[GW (G₀W₀@PBE)] orthorhombic ordered Ga0.5Al0.5Sb0.25As0.75 [Fmm2], pressure: 4 GPa: calculated E_gap = 1.40 eV
[DFT (PBEsol)] Cd2V2O7 [C2/m], -3.6% biaxial strain in the (001) plane: cell volume per atom = 13.7 A^3/atom [measured: unstrained Cd2V2O7 (P-1): volume 12.79 Å³/atom (296 K, diffraction)]
[DFT (r2SCAN)] PtBi2 [P31m], -3% biaxial strain in the (0001) plane: cell volume per atom = 26.3 A^3/atom [measured: unstrained PtBi2 (Pa-3): volume 25.08 Å³/atom (diffraction)]
[B3LYP] rhombohedral ordered Cd0.5Zn0.5O [R3m], uniaxial ε_[0001] = +3%, ε⊥ = 0: calculated smallest direct gap = 1.620 eV
[DFT (PBE)] orthorhombic Ti2Hf2Mn2Si5 [Ibam]: net spin moment = 0.00 Bohr magnetons per atom
[PBE+D3(BJ)] monoclinic InBi8LiTe14 [P2/m]: cell volume per atom = 32.2 A^3/atom
[MS2] cubic CuRu2 [Fm-3m]: cell volume per atom = 14.5 A^3/atom
[DFT (r2SCAN)] Nb2CAs MAX phase [P63/mmc], +2.4% (0001) biaxial strain: εzz (z normal to the (0001) plane) = -1.826 %
[DFT (PBEsol)] Ti2MoCN2 [P3m1]: enthalpy of formation = -1.21 eV/atom
[DFT (PBEsol)] rhombohedral Ga5In2P7 [R3m]: electron band mass = 0.10 m_0
[PET-OMAD-S (machine-learned potential)] filled skutterudite Fe4LaP12, uniaxially strained by -0.8% along [111]: elastic strain energy = 0.770 meV per atom, longitudinal stress in uniaxial tension (+) or compression (−) = -2.204 GPa
[PBE+D3(BJ)] tetragonal ordered CrSe0.25Te0.75 [P4mm]: net spin moment = 0.17 Bohr magnetons per atom
[DFT (PBEsol)] tetragonal ordered Cd0.5Hg0.5Se [P-4m2]: ρ_calc = 6.828 g/cc, nearest-neighbor distance averaged over all atoms = 2.644 Å, lattice parameter a = 4.331 Å, lattice parameter c = 6.105 Å, mean bond length between the Se site and its 4 nearest neighbours = 2.649 Å
[DFT (PBEsol)] CsRbGeBr3I3 [C2]: enthalpy of formation = -1.12 eV/atom
[DFT (PBEsol)] orthorhombic TiSi [Cmmm], +0.8% (010) biaxial strain: density of states N(E) averaged over approximately EF ± 0.2 eV = 0.527 states/eV per atom, elastic strain energy = 1.130 meV per atom, mean in-plane stress (negative in compression) = 1.747 GPa
[DFT (PBEsol)] cubic ordered Ba0.5Sr0.5ZrO3 [Fm-3m] (remark: doubtful: it includes the strain energy of another functional's geometry): enthalpy of formation = -3.37 eV/atom
[DFT (PBE)] tetragonal In2KCAs [P4mm] (remark: without LO-TO splitting): top zone-centre optical mode = 332 cm^-1
[DFT (PBE)] monoclinic GeTiO4 [P21]: cell volume per atom = 21.5 A^3/atom
[DFT (r2SCAN)] monoclinic InSc4YN6 [Cm], uniaxially strained by -3% along [010]: cell volume per atom = 12.1 A^3/atom
[DFT (PBE)] Fe2CoNi [P4/mmm]: density of states N(E) averaged over approximately EF ± 0.2 eV = 1.132 states/eV per atom, mean Fermi velocity ⟨vF⟩ = 2.430 10⁵ m/s, spin polarisation of the electronic states near the Fermi level = -74.87 %, maximum atom-resolved spin moment = 2.658 Bohr magnetons
[PET-OMat-S (machine-learned potential)] monoclinic NiCo6Rh [Pm]: cell volume per atom = 11.3 A^3/atom
[DFT (PBEsol)] rock-salt CaO [Fm-3m]: cell volume per atom = 13.6 A^3/atom [measured: volume 13.92 Å³/atom (298 K, diffraction)]
[DFT (PBE)] orthorhombic TiNb3O8 [Cmmm]: cell volume per atom = 11.7 A^3/atom
[DFT (PBE)] orthorhombic ordered InP0.25As0.75 [Pmm2], +1.2% (001) biaxial strain: elastic strain energy = 1.557 meV per atom, mean in-plane stress (negative in compression) = 0.758 GPa
[DFT (PBE)] SnTiSe4, freestanding sheet: work function = 5.79 eV
[DFT (PBEsol)] trigonal Sn2CuCo [P-3m1], -0.5% (11-20) biaxial strain: density of states N(E) averaged over approximately EF ± 0.2 eV = 0.629 states/eV per atom, mean Fermi velocity ⟨vF⟩ = 5.476 10⁵ m/s, elastic strain energy = 0.533 meV per atom, mean in-plane stress (negative in compression) = -0.796 GPa
[hybrid DFT (HSE06)] WCrS2Se2 [P3m1], -3% biaxial strain in the (0001) plane, other dimensions held: calculated smallest direct gap = 1.264 eV
[DFT (PBE)] orthorhombic WNbO4 [Cmmm]: density of states N(E) averaged over approximately EF ± 0.2 eV = 0.497 states/eV per atom
[DFT (PBE)] β-TaNO [P21/c]: minimum first-shell distance around N = 2.062 Å, largest N–ligand distance in the first coordination shell = 2.179 Å
[DFT (PBE)] rhombohedral V2CSi [R-3m]: density of states N(E) averaged over approximately EF ± 0.2 eV = 1.002 states/eV per atom, mean Fermi velocity ⟨vF⟩ = 2.841 10⁵ m/s
[PET-MAD-S 1.6 (machine-learned potential)] hcp Ru [P63/mmc], at 4 GPa (remark: without LO-TO splitting): top zone-centre optical mode = 239 cm^-1
[MACE-MPA-0 (machine-learned potential)] orthorhombic SnTi2O6 [C222]: lowest optical phonon frequency at Γ (imaginary shown as negative) = -58.24 cm^-1